{"formula": "rubidium molybdenum ruthenium arsenide RbMoRuAs₂", "sg": "I4̄m2, no. 119", "case": "uniaxial strain ∥ [110]: +1.6%", "xc": "PET-OMAD-S (machine-learned potential)", "cell volume per atom [Å³/atom]": 22.7}
{"formula": "NbVN2", "sg": "Pmm2", "case": "+2.25% biaxial strain in the (001) plane", "xc": "PET-OMat-S (machine-learned potential)", "cell volume per atom [Å³/atom]": 10.3}
{"formula": "ordered Rb₃Ga₀.₅Al₀.₅O₃", "sg": "Cm, no. 8", "xc": "SevenNet-l3i5 (machine-learned potential)", "cell volume per atom [Å³/atom]": 20.8}
{"formula": "ordered Ge₀.₇₅Si₀.₂₅O₂", "sg": "P2, no. 3", "xc": "r2SCAN", "cell volume per atom [Å³/atom]": 8.8}
{"formula": "ordered Hf₀.₅Ti₀.₅N", "sg": "P6̄m2, no. 187", "xc": "PBE", "cell volume per atom [Å³/atom]": 10.7}
{"formula": "zirconium tin selenide ZrSn₃Se₈", "sg": "P3̄m1, no. 164", "xc": "rVV10", "cell volume per atom [Å³/atom]": 26.8}
{"formula": "B1 yttrium monosulfide", "xc": "PBEsol", "cell volume per atom [Å³/atom]": 20.3, "experiment": "volume = 20.65 Å³/atom (diffraction)"}
{"formula": "magnesium zinc oxide Mg₂ZnO₃", "sg": "I4/mmm, no. 139", "case": "ε_biax = +1.6% in the (001) plane", "xc": "optB88-vdW", "cell volume per atom [Å³/atom]": 10.0}
{"formula": "CdMnSSe", "sg": "Cm, no. 8", "case": "ε_biax = -0.5% in the (001) plane", "xc": "optB88-vdW", "cell volume per atom [Å³/atom]": 25.6}
{"formula": "Fe5Ni3", "sg": "Im-3m", "xc": "PBE", "cell volume per atom [Å³/atom]": 11.7}
{"formula": "D022 niobium trialuminide", "sg": "I4/mmm, no. 139", "case": "at 3 GPa", "xc": "PET-OMAD-S (machine-learned potential)", "cell volume per atom [Å³/atom]": 15.3}
{"formula": "molybdenum tungsten oxide MoWO₅", "sg": "Cmmm, no. 65", "xc": "PET-OMAD-S (machine-learned potential)", "cell volume per atom [Å³/atom]": 17.5}
{"formula": "Cs2Pt3S2Se2", "sg": "Fmm2", "case": "+3% uniaxial strain along [100]", "xc": "SevenNet-l3i5 (machine-learned potential)", "cell volume per atom [Å³/atom]": 30.2}
{"formula": "ordered Ge₀.₂₅Si₀.₇₅", "sg": "Cmcm, no. 63", "case": "uniaxial strain ∥ [001]: +1.5%", "xc": "MACE-MPA-0 (machine-learned potential)", "cell volume per atom [Å³/atom]": 21.2}
{"formula": "Sn3Ge4C", "sg": "P3m1", "case": "-2.25% biaxial strain in the (10-10) plane", "xc": "GFN1-xTB (tight binding)", "cell volume per atom [Å³/atom]": 23.0}
{"formula": "Cu2O", "sg": "Pn-3m", "xc": "RPBE", "cell volume per atom [Å³/atom]": 14.0, "experiment": "volume = 12.97 Å³/atom (diffraction)"}
{"formula": "intermetallic PdBi", "sg": "P6₃/mmc, no. 194", "xc": "CHGNet 0.3.0 (machine-learned potential)", "cell volume per atom [Å³/atom]": 23.2, "experiment": "volume = 22.04 Å³/atom (diffraction)"}
{"formula": "tin silicide SnSi₅", "sg": "P3m1, no. 156", "case": "ε_biax = +1.2% in the (0001) plane", "xc": "TPSS", "cell volume per atom [Å³/atom]": 22.9}
{"formula": "hafnium tungsten oxide HfWO₄", "sg": "Pc, no. 7", "xc": "SevenNet-0 (machine-learned potential)", "cell volume per atom [Å³/atom]": 11.8}
{"formula": "1T-hafnium diselenide", "xc": "optB88-vdW", "cell volume per atom [Å³/atom]": 25.7}
{"formula": "body-centered cubic vanadium", "case": "at 1.5 GPa", "xc": "r2SCAN", "cell volume per atom [Å³/atom]": 13.2, "experiment": "V (Im-3m) at ambient pressure: volume = 13.88 Å³/atom (diffraction)"}
{"formula": "ordered In₀.₅Al₀.₅P₀.₅As₀.₅", "sg": "Pmm2, no. 25", "case": "uniaxial strain ∥ [100]: -1%", "xc": "PET-MAD-S 1.6 (machine-learned potential)", "cell volume per atom [Å³/atom]": 24.1}
{"formula": "intermetallic Zr₂Fe₃Ga", "sg": "P6₃/mmc, no. 194", "xc": "PBE", "cell volume per atom [Å³/atom]": 14.9}
{"formula": "ordered Ge₀.₂₅Sn₀.₇₅Se", "sg": "Cm, no. 8", "case": "at 2 GPa", "xc": "rev-vdW-DF2", "cell volume per atom [Å³/atom]": 25.4}